Simulation summary

Q: What does PBE give for Co4LiGe6 (I-42m)?
A: The calculated gap between filled and empty bands at the mesh's k-points, which can be wider than the band gap (0 if under 0.1 eV) is 0.00 eV.

Q: What does PBEsol give for MnFeCo3Ni3 (R-3m)?
A: The formation energy is -0.01 eV per atom.

Task: estimate the rev-vdW-DF2 result for Ge2As2Te5 (P-3m1) (+1.6% equibiaxial strain in (0001)).
Answer: strain normal to the (0001) plane -1.745 %

Task: estimate the PBE result for KAuO2 (Cmcm).
Answer: volume 20.8 Å³ per atom
Experimentally, KAuO2 (Pmmm) has a volume of 15.75 Å³/atom (diffraction).

Task: estimate the r²SCAN+rVV10 result for AlGaNAs (P3m1).
Answer: density of states within about 0.2 eV of the Fermi level 0.093 states/eV per atom

Task: estimate the SevenNet-0 (machine-learned potential) result for Sc3InO6 (Pm).
Answer: bulk modulus 151 GPa

Q: What does LDA give for monoclinic zirconia (+1.5% equibiaxial strain in (001))?
A: The hole mass (harmonic mean over directions) is 2.393 m_e, the energy relative to the unstrained cell is 6.733 meV/atom and the mean in-plane stress, positive in tension is 6.240 GPa.

Task: estimate the PBEsol result for Cu3BiS3 (R-3) (+0.8% equibiaxial strain in (0001)).
Answer: calculated band gap 0.53 eV
As measured, unstrained Cu3BiS3 (P212121) has a band gap of 1.2 eV (indirect, approximate, optical absorption).

Q: What does PBEsol give for Mn3Ca2O8 (C2/m)?
A: The density is 4.202 g/cm³, the mean distance to the nearest neighbour is 1.934 Å, the lattice constant a is 10.95 Å, the lattice constant b is 5.808 Å, the lattice constant c is 4.919 Å and the β of the conventional cell is 109.6 °.
In experiments on it, a = 11.008, b = 5.84, c = 4.937 Å (4 K, neutron powder diffraction, on the paper's own axes).

Task: estimate the PBEsol result for AlGaSc2N4 (P3m1).
Answer: mean electron effective mass 0.33 electron masses

Q: What does HSE06 give for ordered CdSe0.5Te0.5 (P-3m1)?
A: The calculated band gap is 0.00 eV.

Q: What does PBE give for AlRu2Nb (P4/mmm) (remark: doubtful: it includes the strain energy of another functional's geometry)?
A: The formation energy is -0.55 eV per atom.

Q: What does PET-MAD-S 1.6 (machine-learned potential) give for HfTiO4 (P21/c) (+1% uniaxial strain along [100])?
A: The volume is 11.5 Å³ per atom.

Q: What does PBEsol give for Al2NiRu (Pmmm) (P4/mmm-type order, 33% pairs of dissimilar atoms)?
A: The density is 7.053 g/cm³ and the mean distance to the nearest neighbour is 2.537 Å.

Task: estimate the PBE+D3(BJ) result for Pt2Ta2SSe7 (Pm) (+2.25% equibiaxial strain in (001)).
Answer: density of states within about 0.4 eV of the Fermi level 0.364 states/eV per atom, energy relative to the unstrained cell 9.331 meV/atom and mean in-plane stress, positive in tension 3.231 GPa

Q: What does PET-OMat-S (machine-learned potential) give for ZrFe6Si6 (Cmmm) (+2.25% uniaxial strain along [1-100])?
A: The energy relative to the unstrained cell is 3.413 meV/atom and the uniaxial stress, positive in tension is 3.844 GPa.

Task: estimate the PET-OMat-S+D3(BJ) (machine-learned potential) result for rutile tin dioxide (P4_2/mnm) (+2.4% equibiaxial strain in (001)) (remark: without LO-TO splitting).
Answer: highest zone-center phonon frequency 682 cm⁻¹
As measured, unstrained SnO2 (rutile, P42/mnm) has a highest zone-centre phonon of 779.2 cm⁻¹ (powder, Raman).

Q: What does PBE+D3 give for rhombohedral lanthanum aluminate (R-3c) (under an applied pressure of 12 GPa)?
A: The volume is 10.4 Å³ per atom.
Experimentally, LaAlO3 (R-3c) at ambient pressure has a volume of 11.05 Å³/atom (diffraction).

Q: What does LDA give for Al2YLaO6 (R32) (-1.5% equibiaxial strain in (0001))?
A: The hole mass (harmonic mean over directions) is 1.649 m_e.

Task: estimate the PBE+D3(BJ) result for SnHfSSe3 (P3m1).
Answer: lattice constant a 3.735 Å, lattice constant c 11.99 Å, density 6.490 g/cm³, mean distance to the nearest neighbour 2.653 Å, shortest distance from Se to its first shell of neighbours 2.669 Å and longest distance from Se to its first shell of neighbours 2.696 Å

Q: What does SCAN give for Sr2ScTaO6 (Pmm2)?
A: The volume is 13.3 Å³ per atom.

Q: What does LAK give for SnZn2GeO6 (C2/m)?
A: The calculated band gap is 2.37 eV.

Task: estimate the PET-MAD-S 1.6 (machine-learned potential) result for WHfS5 (I4mm).
Answer: volume 34.1 Å³ per atom

Q: What does LDA give for MoAl3 (I4/mmm) (+0.8% uniaxial strain along [110])?
A: The density of states within about 0.2 eV of the Fermi level is 0.787 states/eV per atom and the mean Fermi velocity is 2.960 10⁵ m/s.

Q: What does SCAN give for anti-ThCr2Si2-type BiLa2O2 (remark: doubtful)?
A: The density of states within about 0.2 eV of the Fermi level is 0.143 states/eV per atom.

Task: estimate the optB88-vdW result for tetragonal perovskite AgCsF3.
Answer: density of states within about 0.2 eV of the Fermi level 0.227 states/eV per atom

Q: What does SevenNet-l3i5 (machine-learned potential) give for ordered Al0.5In1.5O3 (R3)?
A: The lowest optical phonon at the zone centre (negative if imaginary) is 129.6 cm⁻¹.

Q: What does PBEsol give for AlGa2LuO6 (R3)?
A: The lowest optical phonon at the zone centre (negative if imaginary) is 140.2 cm⁻¹.

Task: estimate the LDA result for GeCO4 (F-43m).
Answer: formation energy -1.26 eV per atom

Task: estimate the r²SCAN result for BiTaNa2O6 (P4/mmm) (+2% [100] uniaxial strain) (remark: doubtful).
Answer: density of states within about 0.2 eV of the Fermi level 0.118 states/eV per atom

Q: What does PBEsol give for Pd2SrAs2 (P4/nmm)?
A: The volume is 19.5 Å³ per atom.

Q: What does MACE-MPA-0+D3(BJ) (machine-learned potential) give for TiSc2SrO6 (Imm2)?
A: The volume is 12.5 Å³ per atom.